First-principles data

formula, symmetry, case, lab value, method, remark, result
AlSc3Y2N6, "P3m1, no. 156", -, -, PBE, doubtful: it includes the strain energy of another functional's geometry, formation enthalpy -1.67 eV per atom
BN (boron nitride), "P-6m2, no. 187", "two-dimensional structure, 1 layer thick", "BN (hexagonal layered, P63/mmc): smallest direct gap = 6.36 eV (film, 300 K, photocurrent excitation spectroscopy)", r2SCAN, -, calculated minimum direct band gap 5.404 eV
GaInPAs, "Cm, no. 8", "(010) surface, film 8.3 angstroms in thickness", -, HSE06@PBE, -, ionization energy 5.46 eV
SnAlCuO4, "Imma, no. 74", "N_O center (2-fold site), N doping level: 12.5%", -, LDA, -, mean density of states in a window of roughly ±0.4 eV centred on EF 0.289 states/eV per atom; cell spin magnetic moment 0.000 Bohr magnetons; largest single-site spin moment (m_max) 0.000 Bohr magnetons
HfSiC2, "P3m1, no. 156", "Ga_Si center (site 1 of 2), Ga doping level: 12.5%", -, PBE, -, "unit-cell parameter a 3.342 Å; c-axis lattice parameter 11.09 Å; ⟨dNN⟩ (dopant site, 4-fold coordination) 2.109 Å; atomic volume change ΔΩ/Ω0 1.091 %"
2H-silicon carbide, "P6_3mc, no. 186", "(10-10) surface, H-capped slab of thickness 13.4 Å", -, r2SCAN, -, ionization energy 5.11 eV
YbSi, "Cmcm, no. 63", "(001) surface, film 7.7 angstroms in thickness", -, r2SCAN, -, work function φ 3.59 eV
face-centered cubic iridium, -, "(001) surface, film 5.8 angstroms in thickness", -, LDA, doubtful: it includes the strain energy of another functional's geometry, surface formation energy 3.84 J m⁻²